Task: estimate the HSE06 hybrid DFT result for BaBe₂(BO₃)₂ in No. 70.
Answer: ε∞ 2.76, refr. index 1.66, birefringence 0.075, normal-incidence reflectance below the band gap 0.062 and electronic polarizability volume 10.6 Å³ per formula unit

Q: What does HSE06 hybrid DFT give for La₃ZnAlS₇ in No. 173?
A: The ε∞ is 5.85, the refr. index is 2.42, the birefringence is 0.081, the normal-incidence reflectance below the band gap is 0.172 and the electronic polarizability volume is 41.3 Å³ per formula unit.

Task: estimate the HSE06 hybrid DFT result for ZnSnVF₆ in No. 163.
Answer: ε∞ 2.70, refr. index 1.64, birefringence 0.008, normal-incidence reflectance below the band gap 0.059 and electronic polarizability volume 11.2 Å³ per formula unit

Q: What does r2SCAN meta-GGA give for BeCN₂ in No. 122?
A: The ε∞ is 3.51, the ionic dielectric constant ε_ion is 3.00, the refr. index is 1.87, the birefringence is 0.489, the normal-incidence reflectance below the band gap is 0.092 and the electronic polarizability volume is 4.10 Å³ per formula unit.

Q: What does PBEsol+U give for TiTaO₄ in No. 109?
A: The ε∞ is 5.49, the ionic dielectric constant ε_ion is 33.9, the refr. index is 2.34, the birefringence is 0.065, the normal-incidence reflectance below the band gap is 0.161 and the electronic polarizability volume is 9.83 Å³ per formula unit.

Task: estimate the r2SCAN meta-GGA result for Ca₂LaTaN₄ in No. 31.
Answer: ε∞ 5.38, ionic dielectric constant ε_ion 7.67, refr. index 2.32, birefringence 0.126, normal-incidence reflectance below the band gap 0.158 and electronic polarizability volume 19.9 Å³ per formula unit

Task: estimate the HSE06 hybrid DFT result for Mo₂Si₄O₇(PO₄)₄ in No. 2.
Answer: ε∞ 2.58, refr. index 1.61, birefringence 0.084, normal-incidence reflectance below the band gap 0.054 and electronic polarizability volume 37.6 Å³ per formula unit

Q: What does HSE06 hybrid DFT give for BaTi₃Nb₄O₁₇ in No. 63?
A: The ε∞ is 4.93, the refr. index is 2.22, the birefringence is 0.037, the normal-incidence reflectance below the band gap is 0.144 and the electronic polarizability volume is 42.8 Å³ per formula unit.

Task: estimate the r2SCAN+U and PBEsol+U result for La₂CoMnO₆ in No. 14.
Answer: ε∞ 7.92, ionic dielectric constant ε_ion 17.5, refr. index 2.81, birefringence 0.030, normal-incidence reflectance below the band gap 0.226 and electronic polarizability volume 19.7 Å³ per formula unit
Experiment gives La2CoMnO6 (P21/c) an electronic permittivity of 4.9 (monoclinic ordered double perovskite, ceramic, 300 K, infrared reflectivity fit).

Task: estimate the HSE06 hybrid DFT result for Ba₃PtS₂ in No. 71.
Answer: ε∞ 5.55, refr. index 2.35, birefringence 0.061, normal-incidence reflectance below the band gap 0.163 and electronic polarizability volume 27.9 Å³ per formula unit

Q: What does r2SCAN meta-GGA give for BaSiB₂Se₆ in No. 1?
A: The ε∞ is 6.35, the ionic dielectric constant ε_ion is 4.68, the refr. index is 2.52, the birefringence is 0.096, the normal-incidence reflectance below the band gap is 0.186 and the electronic polarizability volume is 34.9 Å³ per formula unit.

Task: estimate the HSE06 hybrid DFT result for X2-Sc₂SiO₅ in No. 15.
Answer: ε∞ 3.39, refr. index 1.84, birefringence 0.023, normal-incidence reflectance below the band gap 0.088 and electronic polarizability volume 9.93 Å³ per formula unit
Experiment gives Sc2SiO5 (C2/c) a refractive index of 1.85 (at 589 nm, greatest principal value).

Task: estimate the HSE06 hybrid DFT result for Sr₃CaF₈ in No. 139.
Answer: ε∞ 2.11, refr. index 1.45, birefringence 0.000, normal-incidence reflectance below the band gap 0.034 and electronic polarizability volume 11.9 Å³ per formula unit

Q: What does HSE06 hybrid DFT give for PbVO3 in P4mm?
A: The ε∞ is 5.15, the refr. index is 2.27, the birefringence is 0.028, the normal-incidence reflectance below the band gap is 0.151 and the electronic polarizability volume is 9.50 Å³ per formula unit.

Q: What does HSE06 hybrid DFT give for Ta₂Co₂GaSb in No. 122?
A: The ε∞ is 18.0, the refr. index is 4.24, the birefringence is 0.005, the normal-incidence reflectance below the band gap is 0.383 and the electronic polarizability volume is 19.8 Å³ per formula unit.

Q: What does HSE06 hybrid DFT give for hashemite (BaCrO₄)?
A: The ε∞ is 3.31, the refr. index is 1.82, the birefringence is 0.008, the normal-incidence reflectance below the band gap is 0.084 and the electronic polarizability volume is 9.59 Å³ per formula unit.
Measurements on it find a refractive index of 1.96 (hashemite, at 589 nm, orthorhombic).

Task: estimate the r2SCAN meta-GGA result for Rb₂O₂ in No. 71.
Answer: ε∞ 2.57, ionic dielectric constant ε_ion 3.04, refr. index 1.60, birefringence 0.076, normal-incidence reflectance below the band gap 0.054 and electronic polarizability volume 7.24 Å³ per formula unit

Q: What does HSE06 hybrid DFT give for Fe(BF4)F in C2/c?
A: The ε∞ is 1.89, the refr. index is 1.38, the birefringence is 0.038, the normal-incidence reflectance below the band gap is 0.025 and the electronic polarizability volume is 5.02 Å³ per formula unit.

Q: What does HSE06 hybrid DFT give for AlW₂MoO₈ in No. 13?
A: The ε∞ is 6.11, the refr. index is 2.47, the birefringence is 0.156, the normal-incidence reflectance below the band gap is 0.180 and the electronic polarizability volume is 19.5 Å³ per formula unit.

Q: What does HSE06 hybrid DFT give for BaV2SiO8 in P-3?
A: The ε∞ is 3.44, the refr. index is 1.86, the birefringence is 0.044, the normal-incidence reflectance below the band gap is 0.090 and the electronic polarizability volume is 17.8 Å³ per formula unit.

Q: What does r2SCAN meta-GGA give for Ba₃P₄O₁₃ in No. 2?
A: The ε∞ is 2.66, the ionic dielectric constant ε_ion is 8.23, the refr. index is 1.63, the birefringence is 0.022, the normal-incidence reflectance below the band gap is 0.058 and the electronic polarizability volume is 25.9 Å³ per formula unit.

Task: estimate the r2SCAN meta-GGA result for Ga₃AlN₄ in No. 6.
Answer: ε∞ 5.07, ionic dielectric constant ε_ion 4.33, refr. index 2.25, birefringence 0.032, normal-incidence reflectance below the band gap 0.148 and electronic polarizability volume 12.2 Å³ per formula unit

Q: What does r2SCAN and r2SCAN+rVV10 give for NaPrTe2 in Fd-3m?
A: The ε∞ is 6.92, the ionic dielectric constant ε_ion is 8.69, the refr. index is 2.63, the birefringence is 0.000, the normal-incidence reflectance below the band gap is 0.202 and the electronic polarizability volume is 21.1 Å³ per formula unit.

Task: estimate the r2SCAN meta-GGA result for Ag₈SF₆ in No. 148.
Answer: ε∞ 5.96, ionic dielectric constant ε_ion 6.14, refr. index 2.44, birefringence 0.048, normal-incidence reflectance below the band gap 0.175 and electronic polarizability volume 35.5 Å³ per formula unit